Calculated properties

Compound & Symmetry & Case & Functional & Atomic volume [Å^3/atom] & measured \\
\hline
As₂K₃Na₂Rb & P3m1, #156 & - & MACE-MPA-0 (machine-learned potential) & 34.1 & - \\
Au₂InSb₂Sn & R3m, #160 & - & DFT-HSE06 & 25.5 & - \\
GeMg₂N₄Si & I4̄, #82 & - & DFT-HSE06 & 11.1 & - \\
CaHfGa & P4/nmm & - & HSE12s+SOC & 25.9 & - \\
AlNi₂Ta & Fm3̄m, #225 & +0.5% biaxial strain in the (001) plane & DFT-PBEsol & 13.0 & - \\
Se₂Te₂VW & P6̄m2, #187 & - & r²SCAN+rVV10 & 23.1 & - \\
FeCo3B2 & Fmm2 & - & DFT-r2SCAN & 8.7 & - \\
Cu₂FePt & P4mm, #99 & - & DFT-PBEsol & 12.4 & - \\
Y3GaO6 & Cmc21 & at 12 GPa & DFT-HSE06 & 12.3 & - \\
LaGe2Al2 & I4/mmm & - & PET-MAD-S 1.6 (machine-learned potential) & 20.5 & LaGe2Al2 (P-3m1): volume = 22.43 Å³/atom (diffraction) \\
Ag₂CdGeSeTe₃ & Cm, #8 & -1% uniaxial strain along [100] & DFT-HSE06 & 30.8 & - \\
Al₄BP₅ & R3m, #160 & - & GFN1-xTB (tight binding) & 19.6 & - \\
AlBN2 & P-4m2 & - & DFT (LDA) & 7.8 & - \\
AgF₆K & R3̄m, #166 & at 3 GPa & PET-MAD-S 1.6+D3(BJ) (machine-learned potential) & 13.2 & - \\
Cl₄SrZn & I4₁/a, #88 & - & DFT-r2SCAN & 25.4 & - \\
Pb2AlTaO6 & Fm-3m & at 3 GPa & SevenNet-0 (machine-learned potential) & 12.2 & - \\
macedonite (lead(II) titanate) & - & - & DFT-r2SCAN & 13.2 & volume = 12.67 Å³/atom (158 K, diffraction) \\
BaNa₂P₂Sr & P4̄m2, #115 & - & PET-OMAD-S (machine-learned potential) & 30.1 & - \\
GeMg₃O₈Zn₃ & C2/m, #12 & - & MACE-MPA-0 (machine-learned potential) & 10.5 & - \\
Ag4Ge2S4TeSe & Cm & - & r²SCAN+D3(BJ)-ATM & 24.0 & - \\
Ag₄CuPd & Pmmm, #47 & - & EAM (force field) & 15.9 & - \\
LiNi2P2 & I4/mmm & +3% biaxial strain in the (001) plane & DFT-HSE06 & 13.1 & unstrained LiNi2P2 (I4/mmm): volume = 13.04 Å³/atom (diffraction) \\
AlFe₃Ge₂ & Cmmm, #65 & - & DFT-HSE06 & 15.3 & - \\
InAlPAs & P3m1 & - & DFT-r2SCAN & 24.3 & - \\